tetragonal Pd8 Rh1 (I4/mmm) by r²SCAN => cell parameter a 8.278 Å, unit cell dimension c 3.899 Å, ρ 11.86 g/cm^3, mean nearest-neighbour distance 2.743 Å, shortest Pd–neighbor distance in the first coordination shell 2.738 Å, first-shell Pd bond distance (max.) 2.785 Å
tetragonal ordered GaAs<sub>0.4</sub>Sb<sub>0.6</sub> (I-4m2) by HSE => cell parameter a 4.216 Å, unit cell dimension c 29.69 Å, ρ 5.436 g/cm^3, mean nearest-neighbour distance 2.567 Å, shortest Ga–neighbor distance in the first coordination shell 2.508 Å, first-shell Ga bond distance (max.) 2.628 Å
UCdO4 (Cmmm), +0.8% uniaxial strain along [001] by r²SCAN => cell parameter a 6.856 Å, b lattice parameter 7.027 Å, unit cell dimension c 3.555 Å, ρ 8.038 g/cm^3, mean nearest-neighbour distance 2.072 Å, shortest U–neighbor distance in the first coordination shell 1.940 Å; vs observed: UCdO4 (Cmmm): a = 6.849 Å (X-ray powder diffraction, on the paper's own axes)
rhombohedral Bi1 Cs3 Cu1 Rb2 Sb1 (R3m) by HSE => cell parameter a 6.427 Å, unit cell dimension c 29.59 Å, ρ 4.537 g/cm^3, mean nearest-neighbour distance 3.351 Å